Formula  Space group  Case  expt.  Method  Remark  Result
CoNiSi$_4$  R-3m  neutral silicon-on-cobalt antisite defect, 24 atoms/cell  -  DFT (r2SCAN)  -  mean outward relaxation of the nearest neighbours around the defect 0.110 Å; greatest distance moved by any host atom 0.117 Å
aluminium niobate  Cmmm  -  -  DFT (r2SCAN)  -  hole effective mass (harmonic mean over directions) 1.633 mₑ
δ-CsPbI3  Pnma  (010) surface, 4.8 Å film  -  PET-MAD-S 1.6 (machine-learned potential)  -  surface energy γ 0.1 J/m²
palladium selenite  P2$_1$/m  2D sheet, 2-layer stack  -  DFT (LDA)  doubtful: it includes the strain energy of another functional's geometry  cleaving energy 0.4 J/m²
tantalum monocarbide(11-20) surface  P6$_3$/mmc  3.7 Å thick layer  -  DFT-PBE  -  density of states within about 0.2 eV of the Fermi energy 0.603 states/eV per atom
Sn$_2$SiGe$_3$  P3m1  neutral interstitial germanium, supercell size: 24 atoms, reference: pure elements  -  DFT-PBEsol  -  defect formation enthalpy ΔH$_f$ 2.1 eV
Al$_2$CS(11-20) surface  P3m1  3.5 Å thick layer  -  MACE-MPA-0+D3(BJ) (machine-learned potential)  -  surface energy γ 1.2 J/m²
Hf2P3I3  Pm  sheet, 2 layers  -  PBE+D3(BJ)  doubtful  electron work function 4.2 eV
Li$_2$TaPO$_6$  R3  tungsten substitutional on phosphorus, 1 out of 4  -  DFT-PBEsol  -  computed largest E$_g$ near the Fermi energy 2.763 eV; computed E$_{gap}$ (HOMO-LUMO) 0.000 eV
lithium nitrate  R-3c  neutral missing lithium atom, supercell size: 40 atoms, reference: pure elements  -  PBEsol+D3  doubtful: it includes the strain energy of another functional's geometry  defect formation enthalpy ΔH$_f$ 5.5 eV
Ti2GaAl  Pmmm  -  -  DFT-PBE  -  density of states within about 0.2 eV of the Fermi energy 0.832 states/eV per atom; shear modulus (VRH average) 70.28 GPa; VRH Young's modulus 175.4 GPa
LuInTa$_2$O$_8$  P2  hafnium substitutional on lutetium, 1 out of 4  -  r2SCAN+D3(BJ)  -  computed largest E$_g$ near the Fermi energy 4.124 eV; computed E$_{gap}$ (HOMO-LUMO) 0.000 eV
In4Al2As5Sb  Cm  -  -  hybrid DFT (HSE06)  -  computed largest E$_g$ near the Fermi energy 1.009 eV; computed E$_{gap}$ (HOMO-LUMO) 1.009 eV
SiGe  P-3m1  neutral Ge vacancy (next to 1 Ge and 3 Si), under -1.2% of biaxial strain in the (0001) plane, 32-atom cell  -  DFT-PBEsol  -  mean outward relaxation of the nearest neighbours around the defect -0.286 Å; greatest distance moved by any host atom 0.644 Å
B2 nickel monoaluminide  Pm-3m  -  volume 11.96 Å³/atom (diffraction)  MACE-MPA-0 (machine-learned potential)  -  V/N 12 Å^3/atom
bcc iron  Im-3m  substitutional lithium, doped with 12.5% lithium  -  DFT-PBE  -  net spin magnetisation per cell 15.55 Bohr magnetons; maximum spin magnetic moment on a single atom 2.381 Bohr magnetons